Computed values

LDA run on ordered W0.5Mo0.5Se2 (P-6m2), +2% biaxial strain in (0001), no Poisson relaxation finished: theoretical band gap = 0.75 eV; vs observed: W0.5Mo0.5Se2 (monolayer, P63/mmc): optical gap = 1.63 eV (monolayer, 12 K, photoluminescence)
B3LYP run on CdZnO2 (Pmc21) finished: theoretical band gap = 1.95 eV